Calculated properties

When SiC (F-43m) is measured, the bulk modulus is 227 GPa (3C, Raman). revPBE+D3 predicts that 3C-silicon carbide has a K0 of 225 GPa.
In the lab, PrNi (Cmcm) shows a = 3.831, b = 10.543, c = 4.369 Å (diffraction, on the paper's own axes). RPBE predicts that PrNi (space group Cmcm) has a lattice parameter a of 3.936 angstrom, a lattice parameter b of 10.919 angstrom and a c-axis lattice parameter of 4.369 angstrom.